Computed values

## TaBiV2O10 (P4)
HSEsol results
calculated band gap: 1.50 eV

## Sn₃SiGe₅C₉ (P31m), +2% biaxial strain parallel to (0001), zero out-of-plane strain
HSE06@PBE results
calculated band gap: 2.08 eV

## PtRu (P6̄m2), +1.5% biaxial strain parallel to (112̄0)
DFT (PBEsol) results
density of states within about 0.2 eV of the Fermi level: 1.428 states/eV per atom
mean Fermi velocity: 3.557 10⁵ m/s
energy relative to the unstrained cell: 9.379 meV/atom
mean in-plane stress, positive in tension: 7.164 GPa

## MgCdSn2O6 (R3), -1% uniaxial strain along [1-100]
MACE-MPA-0 (machine-learned potential) results
volume: 12.5 Å³/atom

## GaP (P6₃mc), at the lattice parameters of InP
DFT (PBE) results
shear modulus (Hill average): 33.11 GPa
Young's modulus (Hill average): 62.52 GPa
elastic constant C11: 64.41 GPa
elastic constant C12: -2.58 GPa
elastic constant C13: -5.74 GPa
elastic constant C33: 68.03 GPa
measured: unstrained GaP (F-43m): shear modulus 55.3 GPa (isotropic average of measured elastic constants), Young's modulus 139 GPa (polycrystal, 298 K)

## ilmenite-type MnNiO3 (R-3), +1.6% biaxial strain in the (0001) plane, other dimensions held
DFT (PBEsol) results
largest spin moment on one atom: 2.515 μB
measured: unstrained MnNiO3 (R-3): ordered moment 2.2 μB (for Mn, neutron diffraction)

## Sn₂Ti₂S₅Se₃ (Pm), at the lattice parameters of Zr₂Sn₂S₅Se₃
DFT (r2SCAN) results
density of states within about 0.4 eV of the Fermi level: 0.216 states/eV per atom

## AlGa₆P₃As₄ (R3m)
DFT (PBEsol) results
lattice constant a: 3.936 Å
lattice constant c: 67.52 Å
density: 4.607 g/cm³
mean distance to the nearest neighbour: 2.395 Å
shortest distance from Ga to its first shell of neighbours: 2.355 Å
longest distance from Ga to its first shell of neighbours: 2.449 Å